Calculated properties

PBEsol predicts that Al16CdNi31Hf16 (I-43m, no. 217) has a computed VBM–CBM gap of 0.00 eV.
HSE06 gives RbGdIn8Ga2Te12 (C2) a computed VBM–CBM gap of 0.59 eV.
HSE06 predicts that Al3AgAs2S2 (Pmc21, no. 26) has a computed VBM–CBM gap of 2.44 eV.
r2SCAN0 predicts that stishovite (SiO2) (P42/mnm) has a computed VBM–CBM gap of 9.49 eV. When it is measured, the optical gap is 8.75 eV (single crystal, 290 K, optical absorption threshold).
HSE06 gives Zn7HgMg24O32 (P4/mmm, no. 123) a computed VBM–CBM gap of 2.56 eV.
HSE06 gives TaCaSiO4N (C2/c, no. 15) a computed VBM–CBM gap of 2.95 eV.
HSE06 gives TaNb2O12P2F (P21/c, no. 14) a computed VBM–CBM gap of 4.28 eV.
r2SCAN+rVV10 predicts that Ga6RbGe (P-3m1, no. 164) has a computed VBM–CBM gap of 0.00 eV.
HSE06 gives InMgLiTeO6 (R3, no. 146) a computed VBM–CBM gap of 3.74 eV.
HSE06 predicts that TlGaO3 (Pna21) has a computed VBM–CBM gap of 1.64 eV.
r²SCAN gives Ga3Sc6Au2AgO15 (Cm, no. 8) a computed VBM–CBM gap of 2.41 eV.
HSE06 predicts that Hg3Ti5Br10 (P21/m) has a computed VBM–CBM gap of 0.64 eV.
HSE06 gives Pd24CuDy4Na3O32 (Imm2, no. 44) (remark: 4f levels left out) a computed VBM–CBM gap of 0.47 eV.
HSEsol predicts that BeZn3S4 (I-42m, no. 121) has a computed VBM–CBM gap of 3.95 eV.
HSE06 gives GeAs2Se (Pmc21, no. 26) a computed VBM–CBM gap of 0.16 eV.
r²SCAN predicts that CaTi2Nb4N10 (Cm) has a computed VBM–CBM gap of 1.07 eV.
HSE06 predicts that alpha-strontium orthophosphate has a computed VBM–CBM gap of 7.40 eV.
HSE06 predicts that PbHf24Si7O64 (P-42m) has a computed VBM–CBM gap of 3.64 eV.
HSE06 predicts that Ta2Ba4O9 (P321, no. 150) has a computed VBM–CBM gap of 5.68 eV.
HSE06 gives SiAs (P63/mmc) a computed VBM–CBM gap of 1.28 eV. Measurements on SiAs (C2/m) find a band gap of 1.45 eV (powder, diffuse reflectance).
HSE06 gives Sr4Hf3SiB8O24 (P-1, no. 2) a computed VBM–CBM gap of 7.10 eV.
HSE06 predicts that Al3LiCsSbTe4 (Pmm2, no. 25) has a computed VBM–CBM gap of 1.82 eV.
r²SCAN predicts that CuNi5Nb2 (Pmm2, no. 25) has a computed VBM–CBM gap of 0.00 eV.
HSE06 gives Ag2MgSiSe4 (I-4) a computed VBM–CBM gap of 2.20 eV.